HSE06 run on AlMoO3 in #8 finished: magnetic moment = 0.00 μB/atom
r2SCAN run on RhIr3Sb4Se4 in #146 finished: magnetic moment = 0.00 μB/atom
r2SCAN run on Ca2FePdH6 in #164 finished: magnetic moment = 0.00 μB/atom
r2SCAN+rVV10 run on HoAuS2 in #166 (remark: 4f moments left out) finished: magnetic moment = 0.00 μB/atom
r2SCAN run on RuIn3 in P42/mnm finished: magnetic moment = 0.00 μB/atom
r2SCAN run on Ag2CuF8 in P21/c finished: magnetic moment = 0.09 μB/atom
r2SCAN run on cubic BaSnO3 finished: magnetic moment = 0.00 μB/atom
r2SCAN+U run on Ni3MnO6 in R3 finished: magnetic moment = 0.10 μB/atom
r2SCAN run on 9M-BaIrO3 (remark: the magnetic order is undecided) finished: magnetic moment = 0.00 μB/atom [expt.: net moment 0.006 μB/atom (a weak ferromagnet's, saturated only at 20 T, at 5 K)]
r2SCAN run on V11RuSi4 in #121 finished: magnetic moment = 0.00 μB/atom
PBEsol run on WSi2 in #21 finished: magnetic moment = 0.00 μB/atom
r2SCAN run on In2Te3Se2 in #9 finished: magnetic moment = 0.00 μB/atom
r2SCAN run on Tc4Os2CN in #187 finished: magnetic moment = 0.00 μB/atom
r2SCAN run on oP10-CrB4 finished: magnetic moment = 0.00 μB/atom
r2SCAN+rVV10 run on Zr2Nb4In in #129 finished: magnetic moment = 0.00 μB/atom
r2SCAN run on Ta2NiBe3 in R-3m finished: magnetic moment = 0.24 μB/atom